Computed values

Task: estimate the DFT-HSE06 result for Sn$_3$Pb$_2$Si$_3$ in P3m1 (at the lattice parameters of Sn$_3$Ge$_2$Si$_3$).
Answer: calculated electronic band gap 0.0 eV

Q: What does DFT-r2SCAN give for Rb$_2$CaMgSb$_2$ in P$\bar{4}$m2?
A: The calculated electronic band gap is 1.6 eV.

In experiments on U2RhIn8 (P4/mmm), the band gap is 0 eV (a metal, no gap).
Q: What does DFT-HSE06 give for U2RhIn8 in P4/mmm (remark: not the ground state)?
A: The calculated electronic band gap is 0.0 eV.

Task: estimate the DFT (LDA) result for GeSb$_4$STe$_6$ in P$\bar{3}$m1.
Answer: calculated electronic band gap 0.2 eV

Task: estimate the TM result for Co$_9$ZnGa$_2$ in P4/mmm (-1.5% (001) biaxial strain).
Answer: calculated electronic band gap 0.0 eV

Task: estimate the DFT (LDA) result for scheelite-type barium tungsten oxide ((100)-plane biaxial strain: +2%, cell clamped out of plane).
Answer: calculated electronic band gap 4.6 eV

Q: What does DFT-r2SCAN give for Zr4Cd in C2/m?
A: The calculated electronic band gap is 0.0 eV.

Task: estimate the DFT-r2SCAN result for Ni$_4$AuSn$_5$ in P4/mmm.
Answer: calculated electronic band gap 0.0 eV

Q: What does HSE12 give for ZrSn$_2$PtSe$_8$ in P2/m?
A: The calculated electronic band gap is 1.2 eV.

Q: What does HSEsol+SOC give for Ti$_3$Se$_2$Te$_4$ in P$\bar{3}$m1?
A: The calculated electronic band gap is 0.0 eV.

Q: What does DFT-HSE06 give for LiLa2NbO6 in P21/c (+1% uniaxial strain along [001], other dimensions held)?
A: The calculated electronic band gap is 5.1 eV.

Task: estimate the r2SCANh result for InAl$_3$BP$_5$ in Cm.
Answer: calculated electronic band gap 1.7 eV

Task: estimate the DFT-HSE06 result for SrCuCl4 in I4/mcm.
Answer: calculated electronic band gap 2.4 eV

Q: What does HSE06+D3 give for CSe$_2$ (carbon diselenide) in P4$_2$/mnm (P = 3 GPa)?
A: The calculated electronic band gap is 2.2 eV.

Experiment gives unstrained AgGaS2 (I-42d) a band gap of 2.62 eV (298 K).
Q: What does DFT-HSE06 give for AgGaS$_2$ (silver gallium disulfide) in P3m1 (+1.5% uniaxial deformation along [11$\bar{2}$0])?
A: The calculated electronic band gap is 1.7 eV.

Task: estimate the HISS result for La$_2$Pd$_2$O$_7$ in Fd$\bar{3}$m.
Answer: calculated electronic band gap 2.9 eV